crystal, symmetry, method, result, experiment
monoclinic Y₄N₂S₃, "C2/m, No. 12", HSE06, calculated smallest valence-to-conduction band separation at the same k-point 2.34 eV, -
RbBiS2, R-3m, HSE06, calculated smallest valence-to-conduction band separation at the same k-point 2.45 eV, -
cubic Cs₂PtI₆, "Fm3̄m, No. 225", HSE06, calculated smallest valence-to-conduction band separation at the same k-point 1.36 eV, "band gap 1.3 eV (powder, experimental gap)"
ilmenite-type MgGeO3, R-3, HSE06, calculated smallest valence-to-conduction band separation at the same k-point 6.08 eV, "MgGeO3 (Pbca): optical gap 5.68 eV (polycrystal, 295 K, diffuse reflectance)"
rhombohedral RbSbTe₂, "R3̄m, No. 166", HSE06, calculated smallest valence-to-conduction band separation at the same k-point 1.64 eV, -
trigonal Ge₂Sb₂Se₃S₂, "P3̄m1, No. 164", HSE06, calculated smallest valence-to-conduction band separation at the same k-point 0.88 eV; bandgap calculated with spin–orbit coupling (SOC) 0.81 eV, -
orthorhombic PbGe₂Se₃, "Cmc2₁, No. 36", HSE06, calculated smallest valence-to-conduction band separation at the same k-point 1.23 eV, -
trigonal Rb₃Nb₂V₃O₁₄, "P31m, No. 157", HSE06, calculated smallest valence-to-conduction band separation at the same k-point 3.89 eV, -
Li2B3N3Br2, P321, HSE06, calculated smallest valence-to-conduction band separation at the same k-point 5.05 eV, -
cubic Cs₃VO₄, "I4̄3m, No. 217", HSE06, calculated smallest valence-to-conduction band separation at the same k-point 5.62 eV, -
tetragonal RbNaO, "P4/nmm, No. 129", HSE06, calculated smallest valence-to-conduction band separation at the same k-point 3.94 eV, -
CeCd(PO4)2, I-4m2, HSE06, calculated smallest valence-to-conduction band separation at the same k-point 3.20 eV, -
monoclinic HgSbS₂Br, "C2/m, No. 12", HSE06+D3, calculated smallest valence-to-conduction band separation at the same k-point 2.10 eV; mass density 6.41 g/cm³, -
rhombohedral PbSb₂Te₄, "R3̄m, No. 166", HSE06, calculated smallest valence-to-conduction band separation at the same k-point 0.41 eV, -
monoclinic Sr₂B₂O₅, "C2/c, No. 15", r²SCAN, calculated smallest valence-to-conduction band separation at the same k-point 5.88 eV, -
monoclinic Be₂In₂Te₅, "C2, No. 5", r²SCAN, calculated smallest valence-to-conduction band separation at the same k-point 1.80 eV, -
monoclinic Pb₂Ti₃O₈, "C2/m, No. 12", HSE06, calculated smallest valence-to-conduction band separation at the same k-point 3.00 eV, -
monoclinic CaFeAgAs₂, "P2₁/c, No. 14", r²SCAN, calculated smallest valence-to-conduction band separation at the same k-point 0.28 eV, -
tetragonal Ca₂ScAsS₂, "I4/mmm, No. 139", r²SCAN, calculated smallest valence-to-conduction band separation at the same k-point 0.26 eV, -
δ-K₃AlF₆, -, HSE06, calculated smallest valence-to-conduction band separation at the same k-point 8.71 eV, -
orthorhombic Tl₃InCl₄, "Pmm2, No. 25", HSE06, calculated smallest valence-to-conduction band separation at the same k-point 2.36 eV, -
tetragonal CrSe, "P4₂/mmc, No. 131", HSE06, calculated smallest valence-to-conduction band separation at the same k-point 1.99 eV, -
triclinic CsSbO(OH)₄, "P1̄, No. 2", HSE06, calculated smallest valence-to-conduction band separation at the same k-point 5.49 eV; bandgap calculated with spin–orbit coupling (SOC) 5.44 eV; mass density 3.95 g/cm³; energy above the lowest-energy combination of other phases -30 meV per atom, -
rhombohedral RbPt₂S₃, "R3̄m, No. 166", HSE06, calculated smallest valence-to-conduction band separation at the same k-point 2.17 eV, -
GeSbAsSe4, R3m, HSE06, calculated smallest valence-to-conduction band separation at the same k-point 0.53 eV, -
orthorhombic Al₂O₃, "Cmc2₁, No. 36", r²SCAN, calculated smallest valence-to-conduction band separation at the same k-point 5.57 eV, "Al2O3 (α, R-3c): band gap 8.7 eV (single crystal)"
tetragonal LaOI, "P4/nmm, No. 129", HSE06, calculated smallest valence-to-conduction band separation at the same k-point 4.64 eV; bandgap calculated with spin–orbit coupling (SOC) 4.28 eV, "band gap 4.82 eV (powder, diffuse reflectance), optical gap 4.82 eV (powder, diffuse reflectance edge)"
monoclinic Hg₃Ge₃Si₅O₁₇, "C2, No. 5", HSE06, calculated smallest valence-to-conduction band separation at the same k-point 2.56 eV, -
monoclinic AuGeSb₂Se₅, "P2/m, No. 10", HSE06, calculated smallest valence-to-conduction band separation at the same k-point 0.62 eV, -
monoclinic WB₂O₆, "C2/c, No. 15", HSE06, calculated smallest valence-to-conduction band separation at the same k-point 4.07 eV; bandgap calculated with spin–orbit coupling (SOC) 3.83 eV, -
hexagonal LiCaP, "P6₃/mmc, No. 194", HSE06, calculated smallest valence-to-conduction band separation at the same k-point 2.36 eV, -
orthorhombic CsPbCl3, Pnma, HSE06, calculated smallest valence-to-conduction band separation at the same k-point 3.18 eV, -